First-principles data

[PBEsol] SC16 gallium(III) arsenide: volume = 20.8 Å^3/atom [experimental value: GaAs (F-43m): volume = 22.59 Å³/atom (diffraction)]
[LDA+U] ordered CoPSe0.75S0.25 [R3]: volume = 13.5 Å^3/atom
[r²SCAN] ordered CaMgSe0.25S0.25Te1.5 [Pm]: volume = 34.2 Å^3/atom
[PBEsol] AgTaO3 (silver tantalate) [C2/m]: volume = 14.4 Å^3/atom [experimental value: AgTaO3 (R3c): volume = 12.10 Å³/atom (diffraction)]
[PET-OMAD-S (machine-learned potential)] LiCaSeCl [R3m]: volume = 29.2 Å^3/atom
[PBEsol] CoCu2 [P-3m1]: volume = 11.0 Å^3/atom
[r²SCAN] Ca2MgS3 [P-3m1]: volume = 21.2 Å^3/atom
[HSE06] In2Al5Sb4As3 [R3m]: volume = 28.1 Å^3/atom
[Hartree-Fock] SnTaNbO6 [Cm], under biaxial strain of +1% in the (001) plane (remark: doubtful: it relaxed to a cell whose proportions differ from the given one's by over 8%): volume = 17.0 Å^3/atom
[PBEsol] CrAu4 [I4/m] (remark: not the ground state): volume = 16.4 Å^3/atom
[PBEsol] VMnIrNi [Pmmm], -1% uniaxial deformation along [100] (remark: doubtful): volume = 12.0 Å^3/atom
[r²SCAN] CdLu3N [Pm-3m]: volume = 20.4 Å^3/atom